When B3P2N [P3m1] is calculated with MVS, the orientationally averaged effective hole mass (harmonic average) is 0.343 m_e. We ran PBEsol on AuAg4 [I4/m] (at 10 GPa) and found that its wavenumber of the lowest-lying optical phonon at the Brillouin zone centre (negative if imaginary) is 109.4 cm⁻¹. We ran PBEsol on Mg₄SSe₃ [Pm3̄m] (uniaxial strain ε = -1.6% along [110]) and found that its wavenumber of the lowest-lying optical phonon at the Brillouin zone centre (negative if imaginary) is 78.73 cm⁻¹. When HfTiLi [P4/nmm] is calculated with PET-OMAD-S (machine-learned potential), the E_form is 0.16 eV/atom. When NiCuAl₂ [P6̄m2] is calculated with EAM (force field) (remark: doubtful: it relaxed to a cell whose proportions differ from the given one's by over 8%), the shear modulus (VRH average) is 23.28 GPa, the Young's modulus (Voigt–Reuss–Hill average) is 63.19 GPa, the elastic stiffness constant C11 is 116.2 GPa, the elastic stiffness constant C12 is 70.02 GPa, the elastic stiffness constant C13 is 47.14 GPa and the elastic stiffness constant C33 is 107.2 GPa. When Sc₂PtCuAl₄ [Amm2] is calculated with r2SCAN, the total EPC strength λ is 0.218 and the electron mean free path (EMFP) at 300 K is 11.53 nm. We ran r2SCAN+SOC on NbZrCu₂ [P4mm] and found that its E_form is 0.02 eV/atom. When ZrHgSe2 [R-3m] is calculated with r2SCAN (remark: without LO-TO splitting), the highest optical phonon frequency at Γ is 256 cm⁻¹. We ran r2SCAN on ZrTiAg [I4mm] and found that its calculated bandgap is 0.00 eV. When chalcopyrite MgSiN₂ is calculated with HSE06, the wavenumber of the lowest-lying optical phonon at the Brillouin zone centre (negative if imaginary) is 300.5 cm⁻¹. We ran PBEsol on Li₂Na₂HfTe₄ [C222] (remark: without LO-TO splitting) and found that its highest optical phonon frequency at Γ is 460 cm⁻¹. When delafossite CuInO2 [R-3m] (+3.6% shear strain between [0001] and [1-100]) is calculated with SevenNet-0 (machine-learned potential) (remark: without LO-TO splitting), the highest optical phonon frequency at Γ is 642 cm⁻¹. Experiment gives unstrained CuInO2 (3-layer polytype, R-3m) a highest zone-centre phonon of 678 cm⁻¹ (powder, Raman). When B₂NP [P3m1] is calculated with MN12-L (remark: doubtful: the gap is so narrow that the bands may be inverted), the orientationally averaged effective hole mass (harmonic average) is 0.292 m_e. When Au₂N₂C₂SO [Pm] (+1% (001) biaxial strain) is calculated with TPSSh, the calculated Eg (direct) is 3.058 eV. We ran PBEsol on Mn₃FeB₄ [Pm] and found that its net magnetization is 0.85 Bohr magnetons per atom. We ran r2SCAN+SOC on Rb₂TaCl₆ [Fm3̄m] and found that its calculated bandgap is 0.00 eV. We ran HSE06+D3 on SnCl3Br [Pmn21] (at 4.5 GPa) and found that its wavenumber of the lowest-lying optical phonon at the Brillouin zone centre (negative if imaginary) is 42.90 cm⁻¹. When Mg₂NiAu₃ [R3̄m] is calculated with TM, the electronic DOS in a window of about ±0.2 eV centered on the Fermi energy is 0.505 states/eV per atom. When HgGa₄P₄Se [R3m] (+0.75% (0001) biaxial strain) is calculated with HSE06 (remark: without LO-TO splitting), the highest optical phonon frequency at Γ is 379 cm⁻¹. We ran RPA@r2SCAN on YZr₂N₃ [P3̄m1] (remark: doubtful: it includes the strain energy of another functional's geometry) and found that its E_form is -1.88 eV/atom. We ran r2SCAN+D3(BJ)-ATM on Sr₂In₂O₅ [C2/m] and found that its E_form is -2.36 eV/atom. When Cd2HgBe2Te5 [R3m] is calculated with SevenNet-0+D3(BJ) (machine-learned potential) (remark: without LO-TO splitting), the highest optical phonon frequency at Γ is 436 cm⁻¹. We ran PBEsol on AlB2-type NbB2 [P6/mmm] and found that its electronic DOS in a window of about ±0.4 eV centered on the Fermi energy is 0.336 states/eV per atom, its directionally averaged bare plasma frequency is 8.534 eV, its unscreened plasma energy in the basal plane is 8.431 eV, its free-carrier plasma energy in the c direction is 8.736 eV, its direction-averaged ρλ is 6.002 10⁻¹⁶ Ω m² and its ρλ perpendicular to the c-axis is 6.047 10⁻¹⁶ Ω m². We ran PBEsol+U on CdPbGeO₄ [Pmc2₁] and found that its electronic DOS in a window of about ±0.4 eV centered on the Fermi energy is 0.126 states/eV per atom.